DFT results

Calculations on W2AlN3 (space group Immm) (at 8 GPa) with PBEsol yield a density of states within about 0.2 eV of the Fermi level of 0.251 states/eV per atom.

Calculations on Sr2BiTaO6 (space group Pmm2) with WC yield a calculated band gap of 1.7 eV.

Calculations on ordered WGe0.8Si1.2 (space group Cm) (biaxial ε∥ = +1%, (001) plane) with r²SCAN yield a calculated band gap of 0.0 eV.

With PBE, we obtain for Y2Sc2GaN5 (space group C2/m) (with the lattice vectors of Y2Sc2InN5) a hole mass (harmonic mean over directions) of 0.425 m_e.

Calculations on TiZr2Ge (space group R-3m) with r²SCAN (remark: not the ground state) yield a density of states within about 0.4 eV of the Fermi level of 0.737 states/eV per atom and a largest spin moment on one atom of 1.442 μB.

With SevenNet-l3i5 (machine-learned potential), we obtain for NbMoTe4 (space group Cm) (remark: doubtful: it includes the strain energy of another functional's geometry) an energy of formation of -0.3 eV/atom.

With MACE-MPA-0 (machine-learned potential), we obtain for Pb2BiTaO6 (space group P4/mmm) a volume of 16 Å³/atom.

With r²SCAN, we obtain for diindium pentatelluride (In2Te5) (space group I4/m) a lowest optical phonon at the zone centre (negative if imaginary) of 46.52 cm⁻¹.

Calculations on V2WTa (space group Fm-3m) with vdW-DF yield a volume of 16 Å³/atom.

Calculations on aluminum orthotantalate (AlTaO4) (space group I4_1/a) with revTPSS (remark: doubtful: it includes the strain energy of another functional's geometry) yield an energy relative to the P-4m2 structure of -160.7 meV/atom.

With revPBE+D3(BJ), we obtain for Rb5NaSe3 (space group P-62m) (remark: doubtful: it includes the strain energy of another functional's geometry) an energy of formation of -0.9 eV/atom.

With PBEsol, we obtain for ordered In0.5Ga0.25Al0.25N (space group Cm) ((001)-plane biaxial strain: +2.4%, cell clamped out of plane) a hole mass (harmonic mean over directions) of 0.220 m_e, an energy relative to the unstrained cell of 16.08 meV/atom and a mean in-plane stress, positive in tension of 8.019 GPa.

In experiments on Sn (I41/amd), the volume is 27.05 Å³/atom (diffraction). Calculations on simple cubic elemental tin with PBEsol yield a volume of 28 Å³/atom.

With PET-MAD-S 1.6 (machine-learned potential), we obtain for V4CN3 (space group Pm-3m) (at a pressure of 7.5 GPa) a bulk modulus of 292 GPa.

With HSEsol, we obtain for a two-dimensional structure of ordered GaSbS1.5Te1.5 (remark: doubtful) an ionization energy of 5.4 eV.

Calculations on CoPt2Ni (space group Cm) (-0.5% uniaxial strain along [100]) with PBEsol yield a longest distance from Co to its first shell of neighbours of 2.746 Å and a mean transverse strain of 0.164 %.